compound; symmetry; method; result; experiment
NaMgAlB₂₆C₆N₂₀; P312; HSE06; computed minimum direct band gap 2.43 eV; -
RbCu₃Se₂; P3̄m1; HSE06; computed minimum direct band gap 2.60 eV; -
ThTaN₃; Pnma; HSE06; "computed minimum direct band gap 1.53 eV; computed E_gap with SO coupling 1.43 eV"; -
CaTa₂O₆; P4₂/mnm; HSE06; computed minimum direct band gap 4.16 eV; -
Mg₂PdO₄; P1; HSE06; "computed minimum direct band gap 2.32 eV; computed E_gap with SO coupling 2.11 eV"; -
Co(SCN)2; C2/m; HSE06; computed minimum direct band gap 1.90 eV; band gap 3.2 eV (powder, diffuse reflectance)
Ca2BiI; C2/c; HSE06; "computed minimum direct band gap 1.56 eV; computed E_gap with SO coupling 1.18 eV"; -
BaAu₂SnSe₄; I222; HSE06; "computed minimum direct band gap 1.46 eV; computed E_gap with SO coupling 1.39 eV"; -
Rb₂MgSb₄O₁₂; R3̄; HSE06; computed minimum direct band gap 4.44 eV; -
Lu₂Cr₂WO₁₂; Fddd; HSE06; computed minimum direct band gap 3.74 eV; -
Ba2SbBr; R-3m; HSE06; computed minimum direct band gap 1.65 eV; -
BaCaCuGaO₃S; P4/nmm; HSE06+D3; "computed minimum direct band gap 2.46 eV; computed E_gap with SO coupling 2.45 eV; ρ_calc 5.78 g cm⁻³; energy relative to the most stable decomposition products 30 meV/atom"; -